Y4Sn2C in I4/mmm
functional: r²SCAN
mean atomic volume: 26 A^3/atom

Na8Bi2Te in Immm
functional: r2SCAN+rVV10
mean atomic volume: 29 A^3/atom

ScNb2Ni9 in P4/mmm
functional: r²SCAN
mean atomic volume: 12 A^3/atom

Ba2TlIn in Amm2
functional: r²SCAN
mean atomic volume: 37 A^3/atom

HfNb2Mo in P4/mmm
functional: r²SCAN
mean atomic volume: 18 A^3/atom

RhCu2 in Cm
functional: r²SCAN
mean atomic volume: 12 A^3/atom

HfSiTe in P4/nmm
functional: r2SCAN+rVV10
mean atomic volume: 22 A^3/atom
expt.: volume 21.84 Å³/atom (diffraction)

NiTeO4 in Imma
functional: r2SCAN+U+rVV10
mean atomic volume: 13 A^3/atom

La2Rh2Si in C2/c
functional: r²SCAN
mean atomic volume: 22 A^3/atom

NiAu6 in C2/m
functional: r²SCAN
mean atomic volume: 17 A^3/atom

BaAg2AuZn in Imm2
functional: r²SCAN
mean atomic volume: 24 A^3/atom

Y2MgMnO6 in C2/m
functional: r2SCAN+U
mean atomic volume: 11 A^3/atom

NaGa5I6 in C2/m
functional: r2SCAN+rVV10
mean atomic volume: 34 A^3/atom

Sm3Ir in Pnma
functional: r²SCAN
mean atomic volume: 29 A^3/atom

Cr4InGeN2 in P-6m2
functional: r²SCAN
mean atomic volume: 13 A^3/atom

Pd7Cu4Zn in P-3m1
functional: r²SCAN
mean atomic volume: 14 A^3/atom